1. ScCu3S3 in R-3: PBE (remark: doubtful: it includes the strain energy of another functional's geometry) formation energy -0.78 eV/atom
2. WCrO6 in P4mm: PBE lowest optical phonon at the zone centre (negative if imaginary) -663.9 cm⁻¹
3. NbMoCo6 in P-6m2, -1.2% uniaxial strain along [11-20]: PBE mean transverse strain 0.328 %
4. CdSnHg2Se4 in Pmmm: PET-MAD-S 1.6 (machine-learned potential) lowest optical phonon at the zone centre (negative if imaginary) -49.20 cm⁻¹
5. TiHf2O6 in C222, +1.2% shear strain between [100] and [010]: rev-vdW-DF2+U (remark: doubtful: it includes the strain energy of another functional's geometry) energy relative to the unstrained cell 0.139 meV/atom
6. ZrHfCN in P4/mmm: revPBE (remark: doubtful: it includes the strain energy of another functional's geometry) formation energy -1.32 eV/atom
7. alpha-BeCl2 in Ibam, +3% uniaxial strain along [001]: PET-OMAD-S+D3(BJ) (machine-learned potential) volume 21.2 Å³/atom [experiment: unstrained BeCl2 (Ibam): volume = 22.58 Å³/atom (diffraction)]
8. VTa in Cmmm: PBEsol density of states within about 0.2 eV of the Fermi level 1.656 states/eV per atom, mean Fermi velocity 3.985 10⁵ m/s